Computed values

At the DFT (PBEsol) level, full-Heusler Co<sub>2</sub>FeAl (-2% (001) biaxial strain) shows a calculated band gap of 0.00 eV.
According to r2SCAN+SOC, orthorhombic NiGe (ε<sub>biax</sub> = +1.6% in the (010) plane, all other strains zero) has a calculated band gap of 0.00 eV.
According to DFT (LDA), MgZn<sub>4</sub>STe<sub>4</sub> (#82) has a calculated band gap of 1.21 eV.
At the DD-r2SCANH level, cinnabar-type HgSe shows a calculated band gap of 1.58 eV. As measured, HgSe (F-43m) has a band gap of 0.0 eV (zero-gap material).
At the r2SCAN+rVV10 level, VCr2 (Fd-3m) shows a calculated band gap of 0.00 eV.
According to PBEsol+D3, KLaS<sub>2</sub> (#166) ([1-100] axis strained uniaxially by +1.5%) has a calculated band gap of 2.41 eV. In experiments on KLaS2 (R-3m), the optical gap is 3.82 eV (at room temperature, from the photoluminescence excitation spectrum, on a lightly Eu-doped single crystal).
According to evGW@r2SCAN, InGa<sub>4</sub>P<sub>5</sub> (#119) has a calculated band gap of 2.32 eV.
According to vdW-DF3-opt2, Hf3ZrS8 (P2/m) has a calculated band gap of 0.54 eV.